Calculated properties

* Ag2Al2STe3 (C2, No. 5): HSE06 theoretical band gap 2.16 eV
* LaFe2Si (R3m, No. 160): r2SCAN theoretical band gap 0.00 eV
* CaO3, (010)-oriented slab, approximately 9 Å thick, with S on the outermost O sites: HSE12s theoretical band gap 4.08 eV
* MnIr3Al2 (10-10) surface (P-3m1, No. 164), 14.7 Å thick: optB88-vdW theoretical band gap 0.00 eV
* FePd2Zn (110) surface (P4/mmm, No. 123), 7.8 Å thick: HSE06 theoretical band gap 0.00 eV
* La3AuAl3Si2 (P-62m), (10-10) surface, 6.2 Å film: HISS theoretical band gap 0.00 eV
* V3B4 (Immm), (010) surface, 7.5 Å film: HISS theoretical band gap 0.00 eV
* α-cristobalite GeO2 (P41212): vdW-DF-cx theoretical band gap 3.66 eV [experimental value: GeO2 (amorphous): optical gap 5.6 eV (absorption edge, fused glass)]
* Y2LuSc3Pd6 (Immm, No. 71): HSE12s theoretical band gap 0.00 eV
* BaScAuSe3 (010) surface (P21/m, No. 11), 10.2 Å thick: HISS theoretical band gap 2.17 eV
* Ba4PdAu (C2/c), (001) surface, 9.5 Å film: HSE06 theoretical band gap 0.00 eV
* double perovskite Ca2NiWO6: PBEsol theoretical band gap 0.75 eV
* CaLa2ZrO6 (R-3): HISS+SOC theoretical band gap 6.70 eV
* Pt4Cu5Ge (P-1, No. 2): HSE06 theoretical band gap 0.00 eV
* CdGa2HfO6 (11-20) surface (P-3m1, No. 164), 6.8 Å thick: HSE06 theoretical band gap 3.31 eV
* Al2S2Se (C2/m), sheet, 4 layers: HSE06+D3 theoretical band gap 3.03 eV
* spinel Sn3N4 (Fd-3m): LDA theoretical band gap 0.49 eV [experimental value: band gap 1.55 eV (γ, spinel)]
* KBiS2 (10-10) surface (P-3m1, No. 164), 7.0 Å thick: MS1 theoretical band gap 2.00 eV [experimental value: bulk KBiS2 (R-3m): band gap 1.55 eV (powder, diffuse reflectance)]
* Mg3ZrCu4 (10-10) surface (R-3m, No. 166), 5.1 Å thick: HSE06 theoretical band gap 0.00 eV
* TiTaCu (P4/nmm, No. 129): r²SCAN+D3(BJ) theoretical band gap 0.00 eV
* Au4As4Se3S (P1): HSE06+D3 theoretical band gap 0.86 eV
* La6Co2N (010) surface (C2/m, No. 12), 5.7 Å thick: HSE06 theoretical band gap 0.00 eV
* Co4NiAl5 (110) surface (P4/mmm, No. 123), 8.0 Å thick: HSEsol theoretical band gap 0.00 eV
* LaBiPbSnO6 (R3, No. 146): HSE06 theoretical band gap 3.15 eV
* CaCrO3 (Pnma, No. 62): HSE06 (remark: not the ground state; doubtful) theoretical band gap 1.53 eV
* V4W3Mn (P4/mmm): HSE06 theoretical band gap 0.00 eV
* HfTi4C5 (I4/m), (110) surface, 9.8 Å film: r²SCAN-L theoretical band gap 0.00 eV
* Rh2O3(II)-type Ga2O3 (100) surface, 3.7 Å thick: HSE06 theoretical band gap 3.52 eV [experimental value: bulk Ga2O3 (β, C2/m): optical gap 4.7 eV (single crystal, (100) face, UV transmission)]
* GaO (001) surface (P41212, No. 92), 13.5 Å thick: HSE06 theoretical band gap 0.00 eV
* YbPb (110) surface (P4/mmm, No. 123), 7.5 Å thick: HSE06 theoretical band gap 0.00 eV
* ScCr2Te4 (001) surface (C2/m, No. 12), 12.2 Å thick: r2SCAN theoretical band gap 0.00 eV
* YSc2InN4 (P2/m, No. 10): HSEsol theoretical band gap 1.78 eV